| Formula | Space group | System | Method | Result | observed |
|---|---|---|---|---|---|
| Na2Nb4O11 | C2/m | - | hybrid DFT (HSE06) | calculated widest gap near the Fermi level 4.201 eV; calculated gap between filled and empty levels 4.201 eV | Na2Nb4O11 (C2/c): band gap 3.6 eV (powder) |
| Ba<sub>3</sub>In<sub>2</sub>O<sub>6</sub> (101) surface | I4/mmm | 8.2 Å film | SevenNet-l3i5 (machine-learned potential) | surface energy 0.59 J/m2 | - |
| B20 MnSi (001) surface | - | 4.5 Å film | DFT (LDA) | net magnetic moment 1.03 μB/atom | - |
| ordered Ga<sub>0.6</sub>Al<sub>0.4</sub>P (11-20) surface | R3m | 5.8 Å film | DFT-PBE | ionization energy 5.55 eV | - |
| In<sub>3</sub>Al<sub>3</sub>P<sub>3</sub>SbAs<sub>2</sub> | Pm | - | PET-OMat-S (machine-learned potential) | formation energy -0.32 eV/atom | - |
| LiTaO3 | Cmcm | (010) surface, 7.5 Å film | DFT-PBEsol | work function 5.38 eV | - |
| GaPO4 | I-4 | (100) surface, 7.4 Å film | PBE0@PBE | calculated band gap 5.86 eV | bulk GaPO4 (P3121): band gap 7.1 eV |
| Al<sub>4</sub>GeO<sub>8</sub> (001) surface | C2/m | 22.7 Å film | DFT-PBEsol | surface energy 1.66 J/m2 | - |